DFT results

Q: What does DFT (PBE) give for Ta2AsP (space group Imm2, #44)?
A: The V/N is 16.8 Å3/atom.

Q: What does DFT (PBEsol) give for CsVBr3 (space group P63/mmc, #194) (remark: not the ground state)?
A: The V/N is 30.8 Å3/atom.
Experiment gives it a volume of 31.36 Å³/atom (diffraction).

Q: What does PET-MAD-S 1.6 (machine-learned potential) give for Ag2Li4BiSb (space group P4/nmm) (2 + 2 superlattice) (remark: doubtful: the cells may differ in a second way, such as a distortion that only some of them made, so their differences needn't come from the stated change)?
A: The V/N is 18.4 Å3/atom.

Q: What does DFT (PBEsol) give for Pb3CdS4 (space group R-3m, #166)?
A: The V/N is 24.1 Å3/atom.

Task: estimate the SevenNet-0 (machine-learned potential) result for ZrWN2 (space group P-3m1, #164).
Answer: V/N 11.0 Å3/atom

Task: estimate the DFT-LDA result for cubic perovskite SrTiO3.
Answer: V/N 11.5 Å3/atom
Experimentally, SrTiO3 (Pm-3m) has a volume of 11.91 Å³/atom (diffraction).

Task: estimate the PET-OMat-S (machine-learned potential) result for Pd2GeSi (space group Pmn21, #31).
Answer: V/N 15.8 Å3/atom

Q: What does DFT-LDA give for Cu2CoSn (space group Cmcm, #63)?
A: The V/N is 12.8 Å3/atom.

Q: What does DFT (PBE) give for γ-MoNi3?
A: The V/N is 11.9 Å3/atom.
When it is measured, the volume is 11.90 Å³/atom (diffraction).

Task: estimate the SevenNet-l3i5 (machine-learned potential) result for CuNi2Ge2 (space group Pmma, #51).
Answer: V/N 13.2 Å3/atom

Task: estimate the DFT (PBE) result for BaNi2AsP (space group Cmme, #67) (2/2 superlattice).
Answer: V/N 19.6 Å3/atom

Task: estimate the DFT (PBEsol) result for NaMgSb (space group P4/nmm, #129).
Answer: V/N 27.0 Å3/atom
In experiments on it, the volume is 27.57 Å³/atom (diffraction).

Task: estimate the DFT-LDA result for CdZnTe2 (space group P3m1, #156).
Answer: V/N 30.4 Å3/atom

Q: What does r2SCAN+D3(BJ) give for Hf2S2SeTe (space group Cm, #8)?
A: The V/N is 25.3 Å3/atom.

Task: estimate the r2SCAN meta-GGA result for Rb2Li2SeS (space group P21/m, #11) (2/2 superlattice).
Answer: V/N 25.0 Å3/atom

Task: estimate the DFT (PBE) result for SnGeTeSe (space group Cm, #8) (2/2 superlattice).
Answer: V/N 28.4 Å3/atom